Computed values

LiO [#62], (1 1 0) surface, 7.9 Å film | HSE06 | calculated smallest direct gap 4.216 eV [experiment: bulk LiO (P63/mmc): optical gap 3.0 eV (powder, 295 K, UV/Vis diffuse reflectance)]
Ga2In3As3Sb2 [#44] | HSE06 | calculated smallest direct gap 0.200 eV
KHSeO3 [#2], (1 1 0) surface, 10.0 Å film | HISS | calculated smallest direct gap 6.346 eV
PbCs2Cl6 [#164], (10-10) surface, 18.9 Å film | LDA | calculated smallest direct gap 1.399 eV